DFT results

- CaNbO4 [P-1], (110) surface, 3.7 Å film: TASK CBM depth below vacuum 2.3 eV
- rhombohedral F4HLi5 [R-3m, #166], S dopant on a F site (site 1 of 2), substituted fraction x = 1/16: DFT (PBEsol) net μ_spin per cell 1 Bohr magnetons, maximum local spin moment 0.415 Bohr magnetons
- hcp nickel(11-20) surface, film thickness 4.9 Å: DFT-LDA (remark: doubtful: it includes the strain energy of another functional's geometry) γ_surf 2.9 J m-2; vs measured: Ni (Fm-3m): mean surface energy 2.28 J/m² (solid-vapor surface)
- tetragonal Ga2HfZn [P4/mmm, #123]: DFT (PBEsol) mean density of states in a window of roughly ±0.4 eV centred on EF 0.266 states/eV per atom
- cubic titanium monoantimonide [P2_13, #198]: HSE12s average volume per atom 19 Å³ per atom; vs measured: TiSb (P63/mmc): volume 22.91 Å³/atom (diffraction)
- Ru3Te8 [R-3]: HISS calculated largest eigenvalue gap in the neighborhood of the Fermi level 0.387 eV, calculated energy of the lowest unoccupied state relative to the highest occupied state 0.000 eV
- monoclinic IrO5Ti2(100) surface [C2/m, #12], film thickness 9.6 Å: PBEsol+DMFT highest long-lived on-site d-electron moment in the paramagnetic (PM) phase 0.000 Bohr magnetons, maximum equal-time d-shell moment 1.247 Bohr magnetons, QP mass enhancement 1.002
- tetragonal GaGe2Sb [I-42d, #122]: optB88-vdW mean density of states in a window of roughly ±0.4 eV centred on EF 0.071 states/eV per atom
- monoclinic MgPt2Sn3Sr2(010) surface [Cm, #8], film thickness 11.1 Å: r2SCAN meta-GGA E_vac − EF 3.8 eV
- tetragonal Sb5Sr8Te [I-4, #82], neutral Sb monovacancy (site 2 of 2), 28-atom supercell, referenced to the pure elements: r2SCAN meta-GGA formation enthalpy 1.8 eV
- BaNi3 [R-3m], (10-10) surface, 11.7 Å film: r2SCAN+rVV10 E_vac − EF 3.2 eV
- cubic CuNi4Ti [F-43m, #216]: vdW-DF3-opt1 mean density of states in a window of roughly ±0.4 eV centred on EF 0.726 states/eV per atom
- D019 Co3Pt(0001) surface, film thickness 4.1 Å: r2SCAN meta-GGA mean density of states in a window of roughly ±0.2 eV centred on EF 0.849 states/eV per atom, spin polarization near the Fermi level -64.25 %, maximum local spin moment 2.173 Bohr magnetons
- RbFeSe2 [C2/c], neutral Fe vacancy, 32-atom cell, from the pure elements: DFT (PBEsol) formation enthalpy 2.3 eV
- monoclinic potassium dichloroiodate(001) surface [C2/c, #15], film thickness 8.7 Å: r2SCAN+D3(BJ)-ATM+SOC ionisation energy 6.6 eV
- Ti2Ir2In [P4/mbm], neutral Ir vacancy, 40-atom cell: r2SCAN meta-GGA average nearest-neighbor outward relaxation at the defect site -0.020 Å, largest atomic shift in the host crystal 0.137 Å
- triclinic Al2As2ORb2 [P-1, #2]: HSE06 hybrid DFT a-axis lattice constant 11.72 Å, unit-cell edge length b 4.043 Å, c 8.290 Å, ρ 3.801 g cm⁻³, average nearest-neighbor distance 2.395 Å, mean bond length at the Rb site for 12-fold coordination 3.548 Å
- trigonal Mg2MnPd3(10-10) surface [P-3m1, #164], film thickness 11.4 Å: HSE06 hybrid DFT (remark: not the ground state) net spin moment 0.8 μ_B/atom
- Bi2OS2 [Ibam], Mg substituting for Bi, 1 in 12: DFT-LDA (remark: doubtful: it includes the strain energy of another functional's geometry) substitution energy E_sub -1.2 eV
- Ba5Ge2Bi [Fmmm], Al substituting for Ge, 1 in 8: r2SCAN+SOC (remark: doubtful: it includes the strain energy of another functional's geometry) substitution energy E_sub 1.3 eV
- monoclinic CGe6Si5 [Cm, #8]: r2SCAN meta-GGA ρ 4.142 g cm⁻³, average nearest-neighbor distance 2.257 Å, a-axis lattice constant 14.17 Å, unit-cell edge length b 3.797 Å, c 9.126 Å, angle between the a and c axes of the conventional cell 106.1 deg
- tetragonal CHfN2Nb2(110) surface [I4mm, #107], film thickness 6.7 Å: rev-vdW-DF2 E_vac − EF 3.3 eV
- A15 Nb3Te, As dopant on a Nb site, 2.08% As doping: HISS (remark: doubtful: the cell isn't fully relaxed) mean density of states in a window of roughly ±0.4 eV centred on EF 0.409 states/eV per atom
- tetragonal Cu2Mn2N [P4/mmm, #123]: HSE06 hybrid DFT maximum local spin moment 4.249 Bohr magnetons